crystal	space group	system	theory	remark	result	lab value
AgCdAlS₃	#8	-	GGA-PBEsol	-	calculated VBM–CBM gap 0.84 eV	-
Sr₄SnTe₅	#166	-	r2SCAN meta-GGA	-	heat of formation -1.66 eV per atom	-
CdI2-type VTe₂	-	(0001) biaxial strain, ε = -3%	r²SCAN+D3(BJ)+SOC	-	DOS within ~0.2 eV of E_F 0.617 states/eV per atom; maximum local spin moment 1.593 μ_B; largest absolute orbital contribution to an atom's magnetic moment 0.045 μ_B	-
YRhNiIn	#44	-	HSE06 hybrid DFT	doubtful: it relaxed to a cell whose proportions differ from the given one's by over 8%	DOS within ~0.4 eV of E_F 0.483 states/eV per atom	-
HgO	#186	-	r2SCAN meta-GGA	-	density 10.32 g/cm3; ⟨d_NN⟩ 2.220 angstrom; cell parameter a 3.772 angstrom; average distance from the Hg site to its 4 nearest neighbors 2.264 angstrom	HgO (montroydite, Pnma): density = 11.193 g/cm³ (X-ray density from cell volume, diffraction)
Zn₂Pb₂BiAsSb₂	#1	-	GGA-PBEsol	-	bulk modulus B_0 43 GPa	-
MoNb₄N₅	#187	-	WC	-	heat of formation -1.41 eV per atom	-
MgZrIrGa	#216	-	PET-OMat-S (machine-learned potential)	-	heat of formation -0.56 eV per atom	-
PtPd3Ge2Si2	Amm2	on the lattice of PtNi3Ge2Si2	HISS+SOC	-	DOS within ~0.2 eV of E_F 0.152 states/eV per atom	-
BBr₃	#176	under an applied pressure of 1 GPa	vdW-DF-cx	without LO-TO splitting	top zone-centre optical mode 792 1/cm	-
Ga₂Al₂N₃As	#35	-	GGA-PBEsol	without LO-TO splitting	top zone-centre optical mode 571 1/cm	-
Ti₂RhPtGe₂	#187	-	GGA-PBEsol	-	DOS within ~0.2 eV of E_F 0.633 states/eV per atom; polycrystalline shear modulus in the Voigt-Reuss-Hill approximation 57.91 GPa; VRH Young's modulus 157.6 GPa; elastic stiffness c11 329.9 GPa; elastic stiffness c12 171.5 GPa; elastic stiffness c13 122.1 GPa	-
BaO	P63mc	-	vdW-DF3-opt1	-	calculated VBM–CBM gap 2.21 eV	BaO (Fm-3m): band gap = 4.2 eV (single crystal)
In₄Sb₃Bi	#215	(001) biaxial strain, ε = +1.5%	LDA+SOC	without LO-TO splitting	top zone-centre optical mode 170 1/cm	-
HfZrB₄	#191	-	PET-OMAD-S (machine-learned potential)	-	polycrystalline shear modulus in the Voigt-Reuss-Hill approximation 206.0 GPa; VRH Young's modulus 472.1 GPa; elastic stiffness c11 526.8 GPa; elastic stiffness c12 50.05 GPa; elastic stiffness c13 123.4 GPa; elastic stiffness c33 362.6 GPa	HfZrB4 (alloy, P6/mmm): Young's modulus = 528.2 GPa (98% dense, micro-indentation)
In₂AlPSb₂	#8	-	PET-OMat-S (machine-learned potential)	-	heat of formation -0.18 eV per atom	-